Simulation summary

| Formula | Space group | Case | Theory | Remark | Result | experiment |
|---|---|---|---|---|---|---|
| TiSn2O6 | P-421m | - | HSE06 | - | calculated least direct gap 3.70 eV | - |
| ScPtCd | Cmcm | - | r2SCAN | - | density 10.34 g/cm³; energy above competing phases 1 meV/atom; cohesive energy 4.48 eV/atom; states at Fermi level 0.58 per eV per atom | - |
| Na3GeO3(NH2) | P-1 | - | HSE06 | - | calculated band gap 4.93 eV | - |
| Ba5P2O2 | Ima2 | - | r2SCAN | - | bulk modulus 43 GPa | - |
| LiCa3Co16O32 | P1 | - | r²SCAN+U | the magnetic order is undecided | net moment 0.02 μB/atom | - |
| NbMo2O6 | P42nm | - | r²SCAN+U | - | volume 11.8 Å³/atom | - |
| ordered Mg0.5Hg0.5S | P-4m2 | - | the study of doping limits (r²SCAN, against HSE06's band edges) | - | n-type doping limit below the conduction-band bottom -0.25 eV; p-type doping limit above the valence-band top 0.47 eV | - |
| CIPS (CuInP2S6) | Cc | - | HSE06 | - | calculated band gap 2.61 eV | - |
| ZnBeSi2N4 | P21 | - | the study of doping limits (r²SCAN, against HSE06's band edges) | - | p-type doping limit above the valence-band top 1.81 eV; n-type doping limit below the conduction-band bottom 1.78 eV | - |
| AgIn2AsSe2 | I-4m2 | - | r²SCAN+rVV10 | - | calculated least direct gap 0.05 eV | - |
| Hf3InN | Pm-3m | - | r2SCAN | - | volume 17.6 Å³/atom | - |
| YMoC2 | Pnma | - | r2SCAN | - | bulk modulus 205 GPa | - |
| Hf3CN2 | Immm | dilute limit of Cu doping | r2SCAN | - | heat of solution of Cu 1.75 eV; heat of solution of Cu at saturation 1.75 eV; change of volume by one atom of Cu -0.3 Å³; excess of the heat at saturation over that from the element 0.00 eV | - |
| rock-salt MgS | - | - | r²SCAN+rVV10 | - | electrons' distance to the next band at their edge 1.37 eV; holes' least distance to the next band, among the states near their edge 0.00 eV; hole mass in the lightest direction 1.00 mₑ; hole mass in the heaviest direction 1.00 mₑ; distance from the holes' edge to the other spin's 0.00 eV; holes' distance to the next band at their edge 0.00 eV | - |
| Bi2In3S7 | Cmc21 | - | r²SCAN+rVV10 | - | density 5.57 g/cm³; energy above competing phases 124 meV/atom; cohesive energy 3.39 eV/atom; states at Fermi level 0.31 per eV per atom | - |
| CsPr(CO3)2 | C2/c | - | r²SCAN+rVV10 | - | energy of formation -2.32 eV/atom | - |
| chalcopyrite AgGaS2 | - | - | HSE06+D3 | - | volume 20.9 Å³/atom | volume = 21.30 Å³/atom (diffraction) |
| Hf2Te | C2/m | - | r²SCAN+rVV10, for its lowest face | - | surface energy 0.81 J/m²; work function 3.41 eV | - |
| GdCo3B2 | P6/mmm | (20-21) surface | r2SCAN | - | surface energy 2.29 J/m2 | - |
| TiZn8Ge3Si4P16 | I-4 | (114) surface | r2SCAN | - | surface energy 0.97 J/m2 | - |
| Sb2TeS5 | Pmmn | - | r²SCAN+rVV10 | - | exfoliation energy 26.9 meV/Å²; exfoliation energy without the dispersion term 13.36 meV/Å² | - |
| hcp Cu | P63/mmc | (20-21) surface | r²SCAN+rVV10 | - | surface energy 2.01 J/m2 | Cu (Fm-3m): mean surface energy = 1.67 J/m² (solid-vapour, used for boundary data at 1065 C) |
| HfGeTe4 | Cmc21 | - | r²SCAN+D4 | - | density 7.00 g/cm³; energy above competing phases -13 meV/atom | density = 7.35 g/cm³ (orthorhombic, 113 K, X-ray density) |
| Ni8Si2P(20-1) surface | C2/m | ISPIN = 1 | r2SCAN | - | work function 4.92 eV | - |